First-principles data

FeTlAs (space group P4/nmm) by r2SCAN+rVV10 => maximum magnetic moment on an individual atom 2.84 μ_B, spontaneous magnetization 0.00 T, magnitude of the spin polarisation of the Fermi-level density of states 0.0 %, energetic preference for ferromagnetism over the lowest-lying alternative ordering -171 meV per magnetic atom
Sc2Co3Sb2 (space group R3m, No. 160) by DFT-PBE => maximum magnetic moment on an individual atom 0.76 μ_B, spontaneous magnetization 0.11 T, magnitude of the spin polarisation of the Fermi-level density of states 86 %, energetic preference for ferromagnetism over the lowest-lying alternative ordering 17 meV per magnetic atom
BaNi2V2O8 (space group R-3) by r2SCAN+U => maximum magnetic moment on an individual atom 1.68 μ_B, spontaneous magnetization 0.00 T, energetic preference for ferromagnetism over the lowest-lying alternative ordering -24 meV per magnetic atom [lab value: ordered moment 1.55 μB (for Ni, at 8 K, by neutron diffraction, on a powder)]
Fe3SbAs2O12 (space group I4_1md, No. 109) by r2SCAN+U => maximum magnetic moment on an individual atom 3.99 μ_B, spontaneous magnetization 0.00 T, energetic preference for ferromagnetism over the lowest-lying alternative ordering -98 meV per magnetic atom
W2Mn7B6 (space group P-421m) by DFT-r2SCAN => maximum magnetic moment on an individual atom 2.31 μ_B, spontaneous magnetization 1.17 T, magnitude of the spin polarisation of the Fermi-level density of states 42 %, energetic preference for ferromagnetism over the lowest-lying alternative ordering 9.5 meV per magnetic atom
Ti2VO5 (space group C2/c, No. 15) by r2SCAN+U => maximum magnetic moment on an individual atom 2.02 μ_B, spontaneous magnetization 0.00 T, energetic preference for ferromagnetism over the lowest-lying alternative ordering -4 meV per magnetic atom
Ni2AlSbO6 (space group R3, No. 146) by r2SCAN+U => maximum magnetic moment on an individual atom 1.68 μ_B, spontaneous magnetization 0.00 T, energetic preference for ferromagnetism over the lowest-lying alternative ordering -4 meV per magnetic atom
AgSnF6 (space group P-1, No. 2) by r2SCAN+rVV10 => maximum magnetic moment on an individual atom 0.62 μ_B, spontaneous magnetization 0.00 T, energetic preference for ferromagnetism over the lowest-lying alternative ordering -1 meV per magnetic atom
full-Heusler Co2FeGa by DFT-PBE => maximum magnetic moment on an individual atom 2.77 μ_B, spontaneous magnetization 1.25 T, magnitude of the spin polarisation of the Fermi-level density of states 68 %, energetic preference for ferromagnetism over the lowest-lying alternative ordering 141 meV per magnetic atom [lab value: saturation moment per atom 1.3 μB (low temperature compared to Tc, SQUID magnetometry)]
Cs3IrO2 (space group P4_2/mnm, No. 136) by DFT-r2SCAN (remark: the magnetic order is undecided) => maximum magnetic moment on an individual atom 0.85 μ_B, spontaneous magnetization 0.13 T, energetic preference for ferromagnetism over the lowest-lying alternative ordering 0.0 meV per magnetic atom
CmBO3 (space group P2_1/c, No. 14) by r2SCAN+rVV10 => maximum magnetic moment on an individual atom 6.34 μ_B, spontaneous magnetization 0.00 T, energetic preference for ferromagnetism over the lowest-lying alternative ordering -13.4 meV per magnetic atom
TiNb3S6 (space group P6322) by DFT-r2SCAN => maximum magnetic moment on an individual atom 0.77 μ_B, spontaneous magnetization 0.00 T, magnitude of the spin polarisation of the Fermi-level density of states 0.0 %, energetic preference for ferromagnetism over the lowest-lying alternative ordering -81 meV per magnetic atom
Cr2TiO5 (space group C2/c, No. 15) by r2SCAN+U => maximum magnetic moment on an individual atom 2.36 μ_B, spontaneous magnetization 0.00 T, energetic preference for ferromagnetism over the lowest-lying alternative ordering -23 meV per magnetic atom
Cs2CoMnF6 (space group I4/mmm, No. 139) by r2SCAN+rVV10 => maximum magnetic moment on an individual atom 4.19 μ_B, spontaneous magnetization 0.15 T, energetic preference for ferromagnetism over the lowest-lying alternative ordering -60 meV per magnetic atom [lab value: Cs2CoMnF6 (12R, R-3m): saturation moment per atom 0.199 μB]
EuS3 (space group Aea2) by r2SCAN+rVV10 (remark: the magnetic order is undecided) => maximum magnetic moment on an individual atom 6.78 μ_B, spontaneous magnetization 0.89 T, magnitude of the spin polarisation of the Fermi-level density of states 100 %, energetic preference for ferromagnetism over the lowest-lying alternative ordering 4 meV per magnetic atom
perovskite EuRhO3 by DFT-PBE => maximum magnetic moment on an individual atom 6.13 μ_B, spontaneous magnetization 1.15 T, magnitude of the spin polarisation of the Fermi-level density of states 100 %, energetic preference for ferromagnetism over the lowest-lying alternative ordering 34 meV per magnetic atom
Cs3NiBr5 (space group I4/mcm, No. 140) by DFT-PBE => maximum magnetic moment on an individual atom 1.38 μ_B, spontaneous magnetization 0.06 T, energetic preference for ferromagnetism over the lowest-lying alternative ordering 0.0 meV per magnetic atom
CuCo4S4 (space group P-42m, No. 111) by DFT-r2SCAN => maximum magnetic moment on an individual atom 2.13 μ_B, spontaneous magnetization 0.40 T, magnitude of the spin polarisation of the Fermi-level density of states 69 %, energetic preference for ferromagnetism over the lowest-lying alternative ordering -74.2 meV per magnetic atom
CuBr2 (space group C2/m, No. 12) by HSE06+D3 => maximum magnetic moment on an individual atom 0.56 μ_B, spontaneous magnetization 0.00 T, energetic preference for ferromagnetism over the lowest-lying alternative ordering -14 meV per magnetic atom [lab value: ordered moment 0.39 μB (for Cu, 1.8 K, neutron powder diffraction)]
Mn7Fe2Sb8 (space group Cm, No. 8) by DFT-r2SCAN => maximum magnetic moment on an individual atom 3.92 μ_B, spontaneous magnetization 1.04 T, magnitude of the spin polarisation of the Fermi-level density of states 11 %, energetic preference for ferromagnetism over the lowest-lying alternative ordering 11 meV per magnetic atom
CoHBO3 (space group Cc, No. 9) by DFT-r2SCAN => maximum magnetic moment on an individual atom 2.46 μ_B, spontaneous magnetization 0.00 T, energetic preference for ferromagnetism over the lowest-lying alternative ordering -12.2 meV per magnetic atom
V2NiGa (space group Ama2, No. 40) by DFT-r2SCAN => maximum magnetic moment on an individual atom 1.07 μ_B, spontaneous magnetization 0.00 T, magnitude of the spin polarisation of the Fermi-level density of states 0.0 %, energetic preference for ferromagnetism over the lowest-lying alternative ordering -33 meV per magnetic atom
NaEuBO3 (space group P63/m) by DFT-r2SCAN => maximum magnetic moment on an individual atom 6.79 μ_B, spontaneous magnetization 1.10 T, energetic preference for ferromagnetism over the lowest-lying alternative ordering 2 meV per magnetic atom
EuCrO2 (space group P4/mmm, No. 123) by DFT-HSE06 => maximum magnetic moment on an individual atom 6.75 μ_B, spontaneous magnetization 0.00 T, energetic preference for ferromagnetism over the lowest-lying alternative ordering -151 meV per magnetic atom